Calculated properties

PBEsol gives a Ti2SiGe(010) slab (C2/m) (film thickness 5.4 Å) a density of states within about 0.2 eV of the Fermi energy of 0.889 states/eV per atom.
RPBE predicts that α-W has a density of states within about 0.2 eV of the Fermi energy of 0.442 states/eV per atom and an average v_F of 8.171 10⁵ m/s.
PBE predicts that the (010) surface of beta-ZrSi (Cmcm) (19.8 Å film) has a density of states within about 0.2 eV of the Fermi energy of 0.598 states/eV per atom.
PBE predicts that Pt5PdSi3 (C2) has a density of states within about 0.2 eV of the Fermi energy of 0.284 states/eV per atom, a G_VRH of 65.57 GPa and an isotropic Young's modulus in the Voigt–Reuss–Hill (VRH) scheme of 177.2 GPa.
PBE gives CoNiGeSi (P2_1) a density of states within about 0.2 eV of the Fermi energy of 0.472 states/eV per atom.
LDA predicts that a B32 LiZn(111) slab (film thickness 14.2 Å) has a density of states within about 0.2 eV of the Fermi energy of 0.344 states/eV per atom.
optB86b-vdW gives a B2 NiAl(110) slab (film thickness 10.2 Å) a density of states within about 0.2 eV of the Fermi energy of 0.501 states/eV per atom.
PBE gives a PdNiGe(100) slab (P4/nmm) (film thickness 9.1 Å) a density of states within about 0.2 eV of the Fermi energy of 0.352 states/eV per atom.
PW91 predicts that the (001) surface of TaW2 (Fmmm) (6.8 Å film) has a density of states within about 0.2 eV of the Fermi energy of 0.919 states/eV per atom.
LDA predicts that a Sc3Al(111) slab (Pm-3m) (film thickness 12.6 Å) has a density of states within about 0.2 eV of the Fermi energy of 1.552 states/eV per atom.
LDA gives the (110) surface of β-Sn (I41/amd) (4.2 Å film) (remark: doubtful) a density of states within about 0.2 eV of the Fermi energy of 0.666 states/eV per atom.
LDA predicts that a (0001)-oriented film of Ag (approx. thickness 7 Å, Au instead of the outermost Ag) has a density of states within about 0.2 eV of the Fermi energy of 0.301 states/eV per atom.
PBEsol gives the (010) surface of WP2 (Cmc21) (5.6 Å film) a density of states within about 0.2 eV of the Fermi energy of 0.814 states/eV per atom.
LDA gives GaAlAsBi (R3m) a density of states within about 0.2 eV of the Fermi energy of 0.089 states/eV per atom.
revPBE predicts that a NiTeSe(11-20) slab (P3m1) (film thickness 9.3 Å) has a density of states within about 0.2 eV of the Fermi energy of 0.608 states/eV per atom.
PBEsol gives a CoPdNiSi6(100) slab (Imm2) (film thickness 5.7 Å) (remark: doubtful) a density of states within about 0.2 eV of the Fermi energy of 0.554 states/eV per atom.
PBE predicts that a 1T-PtTe2(11-20) slab (film thickness 4.1 Å) has a density of states within about 0.2 eV of the Fermi energy of 0.633 states/eV per atom.
PBE gives WTiO4 (I-4m2) a density of states within about 0.2 eV of the Fermi energy of 0.290 states/eV per atom.
r2SCAN gives an AgIn(11-20) slab (P-6m2) (film thickness 6.5 Å) a density of states within about 0.2 eV of the Fermi energy of 0.379 states/eV per atom.
PBEsol predicts that an Ag2CuSn(100) slab (Pmn2_1) (film thickness 4.6 Å) (remark: doubtful) has a density of states within about 0.2 eV of the Fermi energy of 0.503 states/eV per atom.
r2SCAN predicts that a hcp Ru(10-10) slab (P6_3/mmc) (film thickness 11.6 Å) has a density of states within about 0.2 eV of the Fermi energy of 1.126 states/eV per atom.
RPBE predicts that ε-FeSi-type NiSi has a density of states within about 0.2 eV of the Fermi energy of 0.333 states/eV per atom.
LDA predicts that CsMn2P2 (I4/mmm) has a density of states within about 0.2 eV of the Fermi energy of 0.736 states/eV per atom, a spin polarisation in the vicinity of the Fermi level of -64.50 % and a largest atomic spin magnetic moment of 1.662 μ_B. In the lab, it shows an ordered moment of 2.94 μB (for Mn, at 3.5 K, by neutron diffraction, on a powder).
RPBE+D3 predicts that an Al3Ag(111) slab (Pm-3m) (film thickness 18.8 Å) (remark: doubtful) has a density of states within about 0.2 eV of the Fermi energy of 0.406 states/eV per atom.
optB88-vdW gives ZrCl (R-3m) (remark: doubtful) a density of states within about 0.2 eV of the Fermi energy of 0.233 states/eV per atom.
PBE+SOC gives an ultrathin sheet of TiTe2 (R3m) (layer count 4) (remark: doubtful) a density of states within about 0.2 eV of the Fermi energy of 0.555 states/eV per atom.
PBEsol gives L10 CoNi a density of states within about 0.2 eV of the Fermi energy of 1.113 states/eV per atom, an average v_F of 3.205 10⁵ m/s, a spin polarisation in the vicinity of the Fermi level of -73.08 % and a largest atomic spin magnetic moment of 1.657 μ_B. In experiments on CoNi (Fm-3m), the ordered moment is 1.8 μB (for Co, neutron diffraction).
PBEsol gives AuSn2Sb2 (C2/c) a density of states within about 0.2 eV of the Fermi energy of 0.407 states/eV per atom.
PBE+SOC predicts that a (110)-oriented film of TiH2 (approx. thickness 8 Å, Lu instead of the outermost Ti) has a density of states within about 0.2 eV of the Fermi energy of 0.443 states/eV per atom.
PBEsol gives the (010) surface of PdSe2 (Pa-3) (9.4 Å film) a density of states within about 0.2 eV of the Fermi energy of 0.407 states/eV per atom.
PBE gives an ultrathin sheet of TiSn2Se6 (C2/m) (number of layers: 1) a density of states within about 0.2 eV of the Fermi energy of 0.240 states/eV per atom.
PBE gives a Hf4N3(100) slab (I4/mmm) (film thickness 4.5 Å) (remark: doubtful) a density of states within about 0.2 eV of the Fermi energy of 0.366 states/eV per atom.